Calculated properties

- ZnAgPtPd in I4/mmm, #139: PBEsol volume 14.7 Å³/atom
- PbFe4As10O22 in P-1: HISS (remark: not the ground state) maximum local spin moment 4.272 μ_B
- NiOsSc₂ in P4/mmm, #123: HSE06 C33 237.9 GPa, C44 56.79 GPa, νH 0.276, polycrystalline P-wave velocity 5.160 km s⁻¹, transverse elastic wave velocity in the polycrystal 2.872 km s⁻¹, Debye temperature (elastic) 376.8 K
- FeMnCsO₆ in P-31m, #162, on the lattice of CsMnOsO6: BEEF-vdW electronic density of states near the Fermi level (within about 0.4 eV) 0.515 states/eV per atom, spin polarization near the Fermi level 51.73 %, maximum local spin moment 1.865 μ_B
- ordered ScHf₀.₅Zr₁.₅Zn₃ in I4mm, #107, -2% biaxial strain in the (001) plane: PBEsol theoretical band gap Eg 0.00 eV
- GeTe in I4/mmm, #139: r²SCAN+rVV10 volume 26.6 Å³/atom [measured: GeTe (Fm-3m): volume = 27.27 Å³/atom (diffraction)]
- Yb₄Sb₂O in I4/mmm, #139: HSE06 mass per unit volume 9.154 g/cm^3, mean nearest-neighbour distance 2.650 angstrom, lattice parameter a 4.634 angstrom, c 16.08 angstrom, ⟨d⟩ from the Sb site to its 9 NNs 3.253 angstrom
- In₃Cd₂ZnNb in C2/m, #12: PBEsol volume 21.3 Å³/atom